First-principles data

We ran BLYP on CoZnO2 (Cm) ((001) in-plane biaxial strain of -1%) and found that its largest spin moment on one atom is 2.567 μB, its energy relative to the unstrained cell is 0.994 meV/atom and its mean in-plane stress, positive in tension is -1.401 GPa.

When La2NiSnO6 (P21/c) is calculated with DFT-r2SCAN, the largest spin moment on one atom is 1.661 μB.

When KCrS2 (R-3m) is calculated with DFT-PBE, the largest spin moment on one atom is 2.953 μB. In the lab, it shows an ordered moment of 3.04 μB (for Cr, by neutron scattering).

We ran PBE+U on CsV2F7 (C2/c) and found that its largest spin moment on one atom is 1.900 μB.